Calculated properties

When monoclinic Sr₂CoRuO₆ (C2/m) is calculated with r2SCAN, the largest atomic moment is 2.83 μB, the magnetisation is 0.00 T and the lead of parallel spins over the best other order is -72 meV per magnetic atom.

We ran r2SCAN on orthorhombic V₃C₂ (Immm) and found that its density is 5.65 g/cm³, its energy above competing phases is 29 meV/atom, its cohesive energy is 6.44 eV/atom and its states at Fermi level is 0.35 per eV per atom.

When the (001) monoclinic Ni₅O₄(AsO₄)₂ surface (C2/m) is calculated with r2SCAN, the surface energy is 1.07 J/m².

When Y3InN (Pm-3m) (compare: mixture) is calculated with RPBE, the volume in RPBE is 22.99 Å³ per atom and the formation energy in RPBE is -0.938 eV per atom.

As measured, SiP2 (Pbam) has an optical gap of 1.89 eV (300 K, optical absorption). We ran HSE06 on o-SiP₂ (Pbam) and found that its theoretical least direct gap is 1.87 eV.

When Sr3Ni2H9 (P-3m1) is calculated with r2SCAN, the mean energy to give off all its H2 is 1.57 eV per molecule and the mass that it can give off as H2 is 2.33 %.

When orthorhombic HfMoN₂ (Pnma) is calculated with PBEsol+DMFT at 600 K, paramagnetic, the mass enhancement by DMFT is 1.07, the electronic heat capacity coefficient γ by DMFT, per formula unit is 2.7 mJ/(mol K²), the instantaneous local moment by DMFT is 1.686 μB, the lasting local moment by DMFT is 0.09 μB and the paramagnet's gap by DMFT is 0.0 eV.

We ran HSE06 on monoclinic K₄Na₂TeO₆ (P2₁/c) and found that its theoretical band gap is 4.14 eV.

When the (101) surface of tetragonal PdO (P42/mmc) is calculated with r2SCAN, the work function is 5.22 eV.

We ran r2SCAN on lanarkite-type Pb₂MoO₅ and found that its shear modulus is 16 GPa and its Young's modulus is 42 GPa.

In the lab, Co (β, fcc, Fm-3m) shows a formation enthalpy of 0.11 kcal/mol (298 K, relative to hexagonal α-Co). When Co (Fm-3m) (no spin) is calculated with r2SCAN, the formation energy is 0.50 eV per atom.

When rhombohedral ZrNb₃C₄ (R3̄m) (compare: mixture) is calculated with PBEsol against the same mixture relaxed again, the energy in PBEsol above the mixture of its competing phases is 13 meV per atom.